Compound; Space group; Case; Theory; Volume per atom [Å^3/atom]; expt.
trigonal GaAlN2; P3m1, No. 156; (0001) biaxial strain, ε = +3.6%; MACE-MPA-0+D3(BJ) (machine-learned potential); 12; -
GaAs; -; -; DFT (PBEsol); 23; volume = 22.59 Å³/atom (diffraction)
orthorhombic Mn5FeSn2; Amm2, No. 38; -; DFT (PBEsol); 13; -
monoclinic HfZrCl8; P2, No. 3; -; PBE+D3(BJ); 27; -
trigonal Hf2TiSe6; P-3m1, No. 164; -; rev-vdW-DF2; 24; -
tetragonal AlNbO4; P-4m2, No. 115; P = 10 GPa; DFT (PBE); 10; -
Li2TaNbO6; R-3; +1% uniaxial strain along [11-20]; MACE-MPA-0 (machine-learned potential); 11; -
Fe2P-type Ni2P; -; uniaxial [0001] strain of -2.4%; DFT (r2SCAN); 11; unstrained Ni2P (P-62m): volume = 11.17 Å³/atom (diffraction)
rhombohedral CdZn4S5; R3m, No. 160; (10-10) biaxial strain, ε = +1.2%; DFT (PBE); 21; -
LaYO3; P-3m1; -0.8% biaxial strain in the (0001) plane; PET-OMAD-S (machine-learned potential); 15; -
rutile TiO2; P42/mnm; +1.2% uniaxial strain along [001]; GFN1-xTB (tight binding); 9; unstrained TiO2 (P42/mnm): volume = 10.38 Å³/atom (diffraction)
rhombohedral Sc2HgO2Te2; R3m, No. 160; -; PBE+D3(BJ); 22; -
10H-SiC; P3m1, No. 156; uniaxial [1-100] strain of +1%; DFT (PBE); 11; unstrained SiC (P3m1): volume = 10.34 Å³/atom (diffraction)
tetragonal Mo3P; I-42m, No. 121; -; DFT (r2SCAN); 14; volume = 14.46 Å³/atom (173 K, diffraction)
Ba2CuCrF8; Fmmm; -0.75% biaxial strain in the (100) plane; DFT (PBE); 17; -
monoclinic Sn2Sb2Se5; Cm, No. 8; -; SevenNet-0 (machine-learned potential); 30; -